[r²SCAN] ordered Al0.25In0.75P [P-43m, #215], uniaxial strain ε = -3% along [111]: lowest optical phonon at the zone centre (negative if imaginary) = 68.33 cm⁻¹, mean electronic relative permittivity = 8.886, long-wavelength refractive index (mean over directions) = 2.981
[LDA] Ba2SrY [Cmmm]: density of states within about 0.2 eV of the Fermi level = 1.194 states/eV per atom, mean Fermi velocity = 2.553 10⁵ m/s
[PBEsol] LaPt [Cmcm, #63]: electron-phonon coupling constant λ = 0.402, electrons' mean free path at 300 K = 7.404 nm
[LDA] wurtzite GaP, (11-20) biaxial strain, ε = +1.5%: volume = 20 Å³/atom; vs experimental value: unstrained GaP (F-43m): volume 20.24 Å³/atom (diffraction)
[GFN1-xTB (tight binding)] SiGe [Amm2]: volume = 23 Å³/atom
[revM06] BiGaO3 [Cm, #8], +2% biaxial strain in (001), no Poisson relaxation: computed smallest direct gap = 6.218 eV
[evGW0@PBEsol] MgAl2TiO6 [R3, #146], uniaxial strain ε = -1.2% along [0001]: computed band gap = 6.6 eV
[HSE06] PtCoSi [F-43m, #216] (remark: without LO-TO splitting): highest zone-center phonon frequency = 388 cm-1
[PET-MAD-S 1.6 (machine-learned potential)] ordered In0.5Al0.5P0.5Sb0.5 [Pmc21, #26]: shear modulus (Hill average) = 27.48 GPa, Young's modulus (Hill average) = 71.10 GPa, highest zone-centre vibration of the computed cell = 415.9 cm⁻¹, Poisson's ratio (Hill average) = 0.294, Vickers hardness (empirical estimate) = 4.149 GPa, longitudinal speed of sound in a polycrystal = 4.580 km/s
[r²SCAN] ZrAuCu2 [Pmm2]: phonon-limited resistivity at 300 K = 21 μΩ cm
[HSE06] SrCa2Al [P4/mmm] (remark: without LO-TO splitting): highest zone-center phonon frequency = 202 cm-1
[HISS] LaEu3Fe4C4 [I4mm, #107]: density of states within about 0.4 eV of the Fermi level = 0.277 states/eV per atom, spin polarisation near the Fermi level = -10.28 %, largest spin moment on one atom = 7.004 μB